compound, space group, system, theory, remark, result, experimental value
MnCo2Ga3, P4/mmm, "(110) surface, 5.9 Å film", DFT-HSE06, -, density of states N(E) averaged over approximately E_F ± 0.2 eV 0.167 states/eV per atom; spin polarisation in the vicinity of the Fermi level 22.64 %; largest on-site spin moment 4.084 Bohr magnetons, -
tausonite (SrTiO₃), -, "point defect Pt_Ti, 1 in 8", MGGAC, -, calculated largest E_g near the Fermi energy 2.558 eV; calculated gap between the highest occupied and lowest unoccupied levels 2.558 eV, "undoped SrTiO3 (Pm-3m): band gap = 3.31 eV (powder, diffuse reflectance)"
Y₂Cu₂GeSn, "P3m1, trigonal", "point defect V_Cu[0] (7-fold site), 24-atom cell", DFT (LDA), -, density of states N(E) averaged over approximately E_F ± 0.4 eV 0.296 states/eV per atom, -
Cr₂Rh intermetallic, "Fd-3m, cubic", "point defect Ni_Cr, 1 in 16", DFT-r2SCAN, -, substitution energy 0.2 eV, -
Ta₂V₃Ni intermetallic, "R-3m, rhombohedral", -, r2SCAN-L, -, density of states N(E) averaged over approximately E_F ± 0.4 eV 1.140 states/eV per atom, -
Mg4PtPdGe2, P-6m2, -, PET-MAD-S 1.6 (machine-learned potential), without LO-TO splitting, ω_max(Γ) 319 cm^-1, -
niobium vanadium nitride Nb₃V₂N₅, "Cm, monoclinic", -, DFT-r2SCAN, -, density of states N(E) averaged over approximately E_F ± 0.4 eV 0.178 states/eV per atom, -
Sr₂AuZn₄Sn₃ intermetallic, "C222, orthorhombic", "point defect Cd_Zn (site 2 of 3), 1 in 12", PET-OMat-S (machine-learned potential), -, substitution energy 0.1 eV, -
magnesium iridium oxide MgIrO₄, "P2₁/c, monoclinic", "(001) face, 7.5 Å film", DFT-PBEsol, -, density of states N(E) averaged over approximately E_F ± 0.2 eV 0.758 states/eV per atom, -
ThCuAsO, P4/nmm, -, DFT-r2SCAN, -, density of states N(E) averaged over approximately E_F ± 0.4 eV 0.044 states/eV per atom, -
Hf₂Te₃Se₅, "Pm, monoclinic", -, DFT (LDA), -, density of states N(E) averaged over approximately E_F ± 0.4 eV 0.201 states/eV per atom, -
Ti₅In₃ intermetallic, "Cmmm, orthorhombic", -, rMS-RPBEl, -, density of states N(E) averaged over approximately E_F ± 0.4 eV 1.163 states/eV per atom, -
rocksalt InAs, "Fm-3m, cubic", "point defect V_As[0], 32-atom cell, As-rich", DFT-PBEsol, doubtful, ΔE_f -0.1 eV, -
RhPd intermetallic, "P3m1, trigonal", "(11-20) face, 9.5 Å film", rev-vdW-DF2, doubtful: it includes the strain energy of another functional's geometry, surface formation energy 2.3 J/m2, -
beryllium cadmium mercury telluride BeCd₂HgTe₄, "Pmm2, orthorhombic", "point defect Hg_Te[0] (next to 2 Cd and 2 Hg), 32-atom cell, from the pure elements", TPSS, doubtful: it includes the strain energy of another functional's geometry, ΔE_f 1.4 eV, -
barium magnesium copper silicide BaMgCu₂Si₂, "P-3m1, trigonal", "point defect Zn_Cu, 12.5% Zn", DFT-r2SCAN, -, density of states N(E) averaged over approximately E_F ± 0.4 eV 0.402 states/eV per atom, -
CsRbK₂PdPtTe₄, "P1, triclinic", -, DFT-r2SCAN, -, mean atomic volume 35 Å³ per atom, -
AgCd2AlS4, Ama2, -, TASK, -, calculated band gap E_g 2.4 eV, -
SbSeCl, P3m1, -, HSE12, -, calculated band gap E_g 1.7 eV, -
magnesium vanadium nitride MgVN₂, "R-3m, rhombohedral", -, DFT-PBEsol, -, density of states N(E) averaged over approximately E_F ± 0.2 eV 0.572 states/eV per atom; mean Fermi speed 2.949 10⁵ m/s; spin polarisation in the vicinity of the Fermi level 8.60 %; largest on-site spin moment 0.128 Bohr magnetons, -
B2 CoAl, -, "point defect B_Al, 12.5% B", DFT-r2SCAN, "doubtful: the k-mesh, or the interpolation on it, may be too coarse", density of states N(E) averaged over approximately E_F ± 0.4 eV 0.457 states/eV per atom, -
rock-salt ZrC, Fm-3m, "B substituting for C, 1 in 16", DFT-r2SCAN, -, density of states N(E) averaged over approximately E_F ± 0.4 eV 0.170 states/eV per atom, -
InGa3N4, P-4m2, "C substituting for N (next to 2 Ga and 2 In), 1 in 16", DFT-HSE06, -, calculated largest E_g near the Fermi energy 1.305 eV; calculated gap between the highest occupied and lowest unoccupied levels 0.000 eV, "InGa3N4 (alloy, P63mc): band gap = 2.55 eV (film, 105 nm, 295 K, optical transmission)"
LaFe₅Al₇ intermetallic, "C2, monoclinic", "point defect Zn_Al (next to 7 Al, 6 Fe and 1 La), 1 in 14", DFT-HSE06, -, density of states N(E) averaged over approximately E_F ± 0.4 eV 0.285 states/eV per atom; spin polarisation in the vicinity of the Fermi level -20.30 %; net spin magnetization integrated over the cell 24.77 Bohr magnetons; largest on-site spin moment 2.950 Bohr magnetons, -
Y₄AsPSe₂, "P2/m, monoclinic", "point defect V_P[0], 32-atom cell, from the pure elements", DFT-r2SCAN, -, ΔE_f 4.6 eV, -
hafnium zirconium iridium nitride Hf₂ZrIrN, "Cmcm, orthorhombic", "point defect Pb_Ir, 1 in 6", DFT-r2SCAN, -, density of states N(E) averaged over approximately E_F ± 0.4 eV 0.511 states/eV per atom, -
hafnium nitride Hf₂N, "Pnnm, orthorhombic", "(010) face, 10.9 Å film", r2SCAN+D3(BJ)+SOC, doubtful: it includes the strain energy of another functional's geometry, surface formation energy 3.0 J/m2, -
TiMo₃ intermetallic, "Fm-3m, cubic", "(110) face, 6.6 Å film", SCAN+rVV10, -, density of states N(E) averaged over approximately E_F ± 0.2 eV 1.113 states/eV per atom, -
Sr2CaIn2As4, P-1, "neutral Ca vacancy, 36-atom cell, from the pure elements", AM05, doubtful: it includes the strain energy of another functional's geometry, ΔE_f 3.1 eV, -
ilmenite-type CaSnO₃, -, -, r2SCAN+rVV10, -, mean atomic volume 13 Å³ per atom, volume = 13.29 Å³/atom (diffraction)
ScAgZn2, Fm-3m, "Hf substituting for Sc, 1 in 8", DFT-PBEsol, -, density of states N(E) averaged over approximately E_F ± 0.4 eV 0.357 states/eV per atom, -
In₄Sn₅ intermetallic, "I4/mmm, tetragonal", "point defect V_Sn[0] (next to 8 In and 4 Sn), 27-atom cell", DFT-HSE06, -, density of states N(E) averaged over approximately E_F ± 0.4 eV 0.432 states/eV per atom, -